Li2TaNbO6 (R3) was studied in DFT (PBE), where its elastic constant C44 equals 60.61 GPa, its Poisson's ratio (Hill average) equals 0.248, its longitudinal speed of sound in a polycrystal equals 5.856 km/s, its transverse speed of sound in a polycrystal equals 3.392 km/s and its elastic Debye temperature equals 506.1 K.
Co$_2$HfSi$_2$ (I4/mmm, No. 139) was studied in DFT (PBEsol), where its density of states within about 0.2 eV of the Fermi level equals 0.489 states/eV per atom.
Within DFT (PBE), B1 ZnO is found to have a longitudinal speed of sound in a polycrystal of 6.089 km/s, a transverse speed of sound in a polycrystal of 3.029 km/s and an elastic Debye temperature of 467.4 K. In the lab, ZnO (P63mc) shows a Debye temperature of 414 K (calorimetric, T→0 limit from published cryogenic heat capacities). In the lab, ZnO (hexagonal, point group 6mm, P63mc) shows a longitudinal speed of sound of 6400 m/s (single crystal, extensional mode). In the lab, ZnO (zincite, P63mc) shows a transverse speed of sound of 2.95 km/s.
Within PBE0, the Ti$_{In}$ defect in ScInN$_2$ (R$\bar{3}$m, No. 166) (+1.6% (0001) biaxial strain ({111} of the parent cubic lattice), 1 out of 7 replaced) (remark: doubtful) is found to have a net spin moment of the cell of 0.500 μB and a largest spin moment on one atom of 0.277 μB.
Within DFT (PBEsol), Sc$_2$InAlGaN$_5$ (C2/m, No. 12) is found to have a volume of 10.5 Å³ per atom.
The C$_{N}$ defect (next to 2 Ta and 4 W) in TaW$_2$MoN$_4$ (Amm2, No. 38) (C doping level: 12.5%) was studied in DFT (r2SCAN), where its lattice constant a equals 2.864 Å, its lattice constant b equals 5.782 Å, its lattice constant c equals 10.04 Å, its mean distance from the doped site to its 6 nearest neighbours equals 2.200 Å and its change in volume per atom equals 0.207 %.
Within DFT (r2SCAN), the TaNbC$_2$ (11$\bar{2}$0) surface (P$\bar{6}$m2, No. 187) (slab thickness = 4.5 Å) (remark: doubtful: it includes the strain energy of another functional's geometry) is found to have a surface energy of 2.75 J/m².
The Ge$_{In}^{0}$ defect in a sheet of GeIn$_2$Te$_4$ (28 atoms/cell) was studied in DFT-LDA, where its density of states within about 0.4 eV of the Fermi level equals 0.350 states/eV per atom.
Within DFT-LDA, the Ni$_2$GaAs (010) surface (Pmn2$_1$, No. 31) (slab thickness = 10.9 Å) is found to have a theoretical band gap of 0.00 eV.
Within DFT (r2SCAN), Ga$_4$Al$_2$As$_5$P (P1, No. 1) is found to have a formation energy of -0.51 eV per atom.
Within DFT (PBEsol), WTa2 (Fmmm) is found to have a volume of 16.9 Å³ per atom.
Within DFT (r2SCAN), the Pb$_3$Sn$_2$S$_5$ (010) surface (C2/m, No. 12) (slab thickness = 8.8 Å) is found to have a mean distance to the nearest neighbour of 2.780 Å, a distance between the film's outermost nuclei of 5.739 Å and a shortest distance between two atoms of 2.697 Å.